Computed values

formula	space group	system	theory	remark	result	lab value
ZnSiO₃ ilmenite	-	+1% isotropic strain within the (101̄0) plane	PBEsol+D3	-	calculated lowest direct bandgap 4.011 eV	-
Mo2ReSSe5	Cm	-	r2SCAN+D3(BJ)	-	lattice parameter a 5.676 Å; cell parameter along the b axis 9.798 Å; cell parameter along the c axis 6.680 Å; crystallographic density Dx 7.489 g/cc; avg. NN distance rNN 2.456 Å; conventional unit-cell parameter β 106.0 °	-
MgPbZn2Se4	I-42m	-	r2SCAN meta-GGA	-	lowest zone-center optical phonon frequency (negative if imaginary) 44.64 cm⁻¹	-
C₇H₄Cl₂O	No. 4	under 4 GPa pressure	DSH	-	calculated band gap 4.71 eV	-
Li₆PO₅I	No. 216	+3% isotropic strain within the (001) plane	MACE-MPA-0 (machine-learned potential)	-	V/N 12.6 Å³/atom	-
Al₅H₉	No. 107	-	r2SCAN+D3(BJ)	-	effective mass of electrons 0.78 mₑ	-
Ni₂TiSi₆	No. 164	-1% isotropic strain within the (0001) plane	DFT (PBEsol)	-	V/N 13.8 Å³/atom	-
Bi₂Tl	No. 191	-	PBEsol+SOC	-	density of states N(E) averaged over approximately EF ± 0.2 eV 0.484 states/eV per atom; average Fermi velocity 8.951 10⁵ m/s	-
SiGe	No. 187	+0.75% isotropic strain within the (101̄0) plane	GW (G₀W₀@r2SCAN)	-	calculated lowest direct bandgap 1.398 eV	-
TiAg	Fd-3m	-	AM05	-	density of states N(E) averaged over approximately EF ± 0.4 eV 1.569 states/eV per atom; spin polarization near the Fermi level -0.64 %; maximum local spin moment 0.697 Bohr magnetons	-
CuLi₄Br₅	No. 160	+2% uniaxial deformation along [112̄0], cell otherwise fixed	AM05	-	effective mass of electrons 0.37 mₑ	-
FeN	No. 139	-	r2SCAN meta-GGA	-	V/N 8.9 Å³/atom	FeN (F-43m): volume 9.99 Å³/atom (diffraction)
Ga₄Co₂Sc	No. 166	with the lattice vectors of ScIr₂Ga₄	DFT (PBEsol)	-	incompressibility 78 GPa	-
TiVHf₂O₈	No. 21	-	r2SCAN meta-GGA	-	calculated band gap 0.00 eV	-
MnPbZnMgO₆	No. 146	-	DFT (PBEsol)	-	magnetic moment 0.30 μ_B/atom	-
Mg3Hg2Se2Te3	Imm2	-	DFT (PBEsol)	-	speed of sound (shear waves, polycrystal) 1.529 km/s; Debye temperature derived from elastic moduli 162.6 K	-
Li2SnGeO4	Cm	-	DFT (PBEsol)	-	crystallographic density Dx 4.638 g/cc; avg. NN distance rNN 1.873 Å; lattice parameter a 7.228 Å; cell parameter along the b axis 7.392 Å; cell parameter along the c axis 4.878 Å; conventional unit-cell parameter β 132.3 °	-
UPdSn	P6/mmm	-	HISS	-	calculated band gap 0.00 eV	UPdSn (GaGeLi type, P63mc): band gap 0 eV (a metal, no gap)
Na3Ba3P2Bi	P-62m	at 3 GPa	DFT (PBEsol)	-	directionally averaged hole effective mass (harmonic mean) 0.293 mₑ	-
CrCoRbF₆	No. 149	-	DFT (PBEsol)	-	crystallographic density Dx 3.553 g/cc; avg. NN distance rNN 2.025 Å; lattice parameter a 5.262 Å; cell parameter along the c axis 6.048 Å; mean Co-site bond distance (CN = 6) 2.032 Å	-
Pt₅Pd₄Co₄	No. 87	-	EAM (force field)	-	shear modulus (VRH average) 71.15 GPa; Young's modulus E in the Hill approximation 194.9 GPa; elastic tensor component C11 311.1 GPa; elastic tensor component C12 210.9 GPa; elastic tensor component C13 222.4 GPa; elastic tensor component C33 315.1 GPa	-
Sn₃Al₃Cu₄	No. 156	-	MACE-MPA-0 (machine-learned potential)	without LO-TO splitting	highest-frequency Γ mode without LO–TO splitting 242 cm⁻¹	-
Mo₃Ta₄	No. 139	-	DFT (PBEsol)	-	enthalpy of formation -0.17 eV/atom	-
Ge₅C₃	No. 115	-	HSE06 hybrid DFT	doubtful: it includes the strain energy of another functional's geometry	enthalpy of formation 1.17 eV/atom	-